- NaCaAs (P4/nmm): r2SCAN+rVV10 calculated density 2.58 g/cm³, energy relative to competing phases 137 meV per atom, atomization energy per atom 3.05 eV/atom
- InSiS₃ (No. 148): HSE calculated E_g 2.21 eV
- Ni₃Mg₂P(112̄3) slab (No. 166), spin-unpolarized: r²SCAN vacuum work function 4.09 eV
- CdCu₂SiTeSe₃ (No. 8), neutral vacant Cu site: r2SCAN with the RPA's correction Cu vacancy formation energy with RPA correction 0.54 eV
- AgAsO₃ (No. 148): r2SCAN+rVV10 calculated density 6.50 g/cm³, energy relative to competing phases -45 meV per atom, atomization energy per atom 3.97 eV/atom
- MoNb₃Se₈ (No. 194): r2SCAN+rVV10 calculated E_g 0.00 eV
- TiLa₃O (No. 221): r2SCAN+rVV10 calculated density 6.19 g/cm³, energy relative to competing phases 132 meV per atom, atomization energy per atom 5.21 eV/atom, total DOS at the Fermi energy 0.71 per eV per atom
- CdCu₂SiSeS₃ (No. 8): r2SCAN+rVV10 calculated density 4.69 g/cm³, energy relative to competing phases 12 meV per atom, atomization energy per atom 3.88 eV/atom
- Cd₇VSi₈As₄P₁₂ (No. 1): HSE calculated E_g 1.64 eV
- Ta₄TiS₁₀ (No. 160): r²SCAN atomic volume 20.6 A^3/atom
- Bi₃Sc₄Te(201) slab (No. 65): r2SCAN+rVV10 vacuum work function 3.81 eV
- Al₃CuSc₂ (No. 166): GGA-PBEsol calculated density 3.86 g/cm³, energy relative to competing phases -4 meV per atom, total DOS at the Fermi energy 0.76 per eV per atom
- ZrY₂O₅(001) slab (No. 62): r²SCAN electron affinity χ from a semilocal functional 2.89 eV, semi-local DFT ionization potential (IP) 6.59 eV
- Hf₃ZnN₂ (No. 194), interstitial B atom: r²SCAN B binding energy (one added atom) 1.46 eV, effective volume of one added boron atom -3.3 Å3, total magnetic moment of the cell with one extra B atom relative to the pristine cell 0.00 Bohr magnetons
- Pt5Si2 (P4/mmm): r²SCAN atomic volume 14.9 A^3/atom
- Th₂K₂Se₅(021) slab (No. 63): r2SCAN+rVV10 (remark: may be polar) γ_surf 0.63 J m-2
- Pt₅TiSi (No. 123): r²SCAN rigidity modulus 104 GPa, Young's modulus (Y) 273 GPa
- Ta₈MnLa₇O₈N₁₆ (No. 1): HSE calculated density 8.88 g/cm³, energy relative to competing phases 80 meV per atom
- Ga₂Ca₄N (No. 141): r²SCAN atomic volume 23.0 A^3/atom
- YbAgGe (P-62m): r²SCAN (remark: the magnetic order is undecided) largest atom-resolved magnetic moment 0.36 Bohr magnetons, saturation magnetization 0.08 T, abs((N_↑ − N_↓)/(N_↑ + N_↓)) at E_F 71 %, energy of the lowest non-ferromagnetic order relative to the ferromagnetic state 1 meV per magnetic atom [expt.: ordered moment 1.62 μB (for Yb, neutron diffraction)]
- HfAs₂ (No. 62), interstitial Si atom: r²SCAN (remark: with a doubt in its output) Si binding energy (one added atom) -4.01 eV
- Ti₄CN₂ (No. 63): r²SCAN rigidity modulus 155 GPa, Young's modulus (Y) 384 GPa
- Bi14O20(SO4) (Cm), Mg on Bi's site: r2SCAN, against HSE06's band edges donor energy level below the bottom of the conduction band 2.94 eV, acceptor CTL w.r.t. VBM 1.00 eV, ionisation energy of the defect's deepest level with respect to the closer band edge 1.00 eV
- Sc4PdTe (P21/m), (001) surface, slab: large: RPBE RPBE adsorption energy of H -1.02 eV, RPBE adsorption energy of S -3.81 eV, RPBE adsorption energy difference E_ads(H) − E_ads(S) 2.80 eV